ordered SnSe<sub>0.5</sub>Te<sub>0.5</sub> (#8), ε_[100] = +0.5%, uniaxial | rev-vdW-DF2 | energy relative to the unstrained cell 0.108 meV/atom | uniaxial stress, positive in tension 0.255 GPa
antiperovskite Ba<sub>3</sub>SnO, at a pressure of 4 GPa | DFT-PBEsol | volume 28.8 Å³ per atom [measured: Ba3SnO (Pm-3m) at ambient pressure: volume 32.34 Å³/atom (diffraction)]
As<sub>3</sub>Al<sub>5</sub>N<sub>7</sub>P (#156) | PET-OMAD-S (machine-learned potential) | volume 14.2 Å³ per atom
Sn<sub>3</sub>Hg<sub>3</sub>Se<sub>5</sub>Te (#156) | DFT-PBEsol | volume 25.1 Å³ per atom
Cd<sub>3</sub>Hg<sub>2</sub>Se<sub>3</sub>TeS (#8) | DFT (r2SCAN) | volume 29.6 Å³ per atom
RhNi<sub>5</sub>Cu<sub>4</sub> (#123) | SOGGA (remark: doubtful) | spin polarisation near the Fermi level -14.17 %
CSe2 (P-3m1) | vdW-DF2 | volume 19.8 Å³ per atom
PtMn (P4/mmm), +2.25% uniaxial strain along [100] | PBEsol+DMFT | largest lasting moment of a d shell in the paramagnet 3.805 μB | largest instantaneous moment of a d shell 3.928 μB
C<sub>4</sub>H<sub>24</sub>F<sub>12</sub>N<sub>12</sub>Zr<sub>2</sub> (#2) | hybrid DFT (HSE06) (remark: doubtful: this method may have relaxed the cell to another structure than the given one) | calculated band gap 6.84 eV
CmSe<sub>2</sub> (#129) | hybrid DFT (HSE06) | net magnetic moment 2.33 μB per atom
AgSc<sub>2</sub>CSn (#123) | hybrid DFT (HSE06) | calculated band gap 0.00 eV
tetragonal yttrium disilicide, (110) in-plane biaxial strain of +0.5% | DFT (r2SCAN) | lattice constant a 3.980 Å | lattice constant c 14.62 Å | density 4.159 g/cm³ | mean distance to the nearest neighbour 2.584 Å | shortest distance from Si to its first shell of neighbours 2.351 Å | longest distance from Si to its first shell of neighbours 2.405 Å [measured: unstrained YSi2 (alpha-ThSi2 type, I41/amd): a = 4.04, c = 13.42 Å; unstrained YSi2 (tetragonal, I41/amd): density 4.39 g/cm³ (theoretical density)]